Calculated properties

With PET-OMat-S (machine-learned potential), we obtain for C₆Ge₆Si₃Sn (Pm, no. 6) ((001) plane strained biaxially by +1%) a V/N of 14.6 Å^3/atom.

Calculations on Mg₆Pb₂SSe₄Te₃ (Fmm2, no. 42) ((001) plane strained biaxially by -1%) with DFT-HSE06 yield a V/N of 31.1 Å^3/atom.

Calculations on AlCuO₄Si (I-4, no. 82) with DFT-PBEsol yield a V/N of 11.9 Å^3/atom.

With DFT-PBEsol, we obtain for BeS₂Sn (R-3m, no. 166) (at 1.5 gigapascals) a V/N of 16.9 Å^3/atom.

With optPBE-vdW, we obtain for Ru2NiAl (Fm-3m) (-1% biaxial strain in the (001) plane) a V/N of 13.1 Å^3/atom.

With DFT-r2SCAN, we obtain for MgGeO₃ (magnesium metagermanate) (R-3, no. 148) (ordering with R-3 symmetry, 62% of pairs unlike) a V/N of 9.9 Å^3/atom. In the lab, MgGeO3 (C2/c) shows a volume of 10.88 Å³/atom (293 K, diffraction).

With DFT-HSE06, we obtain for AuCuIn₂Ni₂ (P-6m2, no. 187) a V/N of 15.7 Å^3/atom.

With DFT-r2SCAN, we obtain for In₂P₄SnZn (Amm2, no. 38) a V/N of 24.2 Å^3/atom.

Calculations on HfP₂Ti₃ (I4mm, no. 107) with DFT-PBEsol yield a V/N of 15.0 Å^3/atom.

With PET-OMat-S (machine-learned potential), we obtain for RbNaPb2Sb2 (P3m1) a V/N of 38.2 Å^3/atom.

Calculations on HfTe (P4/nmm, no. 129) ((001) plane strained biaxially by +3.6%) with HSE06+D3(BJ) (remark: doubtful: it relaxed to a cell whose proportions differ from the given one's by over 8%) yield a V/N of 22.9 Å^3/atom.

With DFT-PBEsol, we obtain for CaGaPt₂Si (P4/nmm, no. 129) a V/N of 17.7 Å^3/atom.

Calculations on BiSb₃Y₄ (Pmmm, no. 47) with PET-OMat-S (machine-learned potential) yield a V/N of 30.4 Å^3/atom.

With HSEsol, we obtain for V2PdAg (P4/mmm) a V/N of 13.9 Å^3/atom.

With EAM (force field), we obtain for D022 Pd₃Ta (I4/mmm, no. 139) ((110) plane strained biaxially by +0.5%) a V/N of 15.8 Å^3/atom. As measured, unstrained Pd3Ta (I4/mmm) has a volume of 15.01 Å³/atom (diffraction).

Calculations on CuIn₄La₂Pd₃ (P-4m2, no. 115) with PET-OMAD-S (machine-learned potential) yield a V/N of 22.2 Å^3/atom.

With PET-MAD-S 1.6 (machine-learned potential), we obtain for AlInS₃ (P6₃/mmc, no. 194) ((10-10) plane strained biaxially by -1%) a V/N of 20.5 Å^3/atom.

Calculations on Ge₂HfO₈Ti (I-4, no. 82) with WC yield a V/N of 9.9 Å^3/atom.

With SevenNet-l3i5 (machine-learned potential), we obtain for Cd₂Pb₄SeTe₅ (C2/m, no. 12) ((001) plane strained biaxially by -3%) a V/N of 31.3 Å^3/atom.

With rVV10, we obtain for Cl₆MgNi₂ (C2/m, no. 12) a V/N of 20.8 Å^3/atom.

Calculations on Cu₂LuO₂ScSe₂ (P4mm, no. 99) (at 5 gigapascals) with SevenNet-l3i5 (machine-learned potential) yield a V/N of 14.8 Å^3/atom.

With DFT-PBEsol, we obtain for BiIn₂LaSe₄ (P2/m, no. 10) a V/N of 29.1 Å^3/atom.

Calculations on C₂Cl₄N₃P (Cmcm, no. 63) with r2SCAN+rVV10 yield a V/N of 19.0 Å^3/atom.

Calculations on Co₇Sn (Fm-3m, no. 225) with DFT (LDA) yield a V/N of 11.1 Å^3/atom.

Calculations on Co₈Fe (I4/mmm, no. 139) (uniaxially strained by +1% along [100]) with DFT-PBEsol yield a V/N of 10.5 Å^3/atom.

Calculations on Br₃HSi (P6₃, no. 173) (at 2 gigapascals) with rVV10 yield a V/N of 24.9 Å^3/atom.

Calculations on wurtzite zinc telluride (P6₃mc, no. 186) with optB88-vdW yield a V/N of 30.0 Å^3/atom. Experiment gives it a volume of 27.59 Å³/atom (diffraction).

Calculations on AsCa₂Cs₂Sb (P4mm, no. 99) with SevenNet-0 (machine-learned potential) (remark: doubtful: it relaxed to a cell whose proportions differ from the given one's by over 8%) yield a V/N of 41.7 Å^3/atom.

Calculations on ZnTiF₆ (zinc fluorotitanate) (Fm-3m, no. 225) (at 12 gigapascals) with vdW-DF2 yield a V/N of 14.0 Å^3/atom.

With WC, we obtain for LuCuNiGe2 (I-4m2) a V/N of 15.7 Å^3/atom.

Calculations on MoB (molybdenum monoboride) (I4₁/amd, no. 141) (at 6 gigapascals) with PET-MAD-S 1.6 (machine-learned potential) yield a V/N of 10.1 Å^3/atom. Experimentally, MoB (I41/amd) at ambient pressure has a volume of 10.23 Å³/atom (diffraction).

With DFT-PBEsol, we obtain for NaCaIrH6 (P4/nmm) (+1.6% biaxial strain in the (001) plane) a V/N of 10.6 Å^3/atom.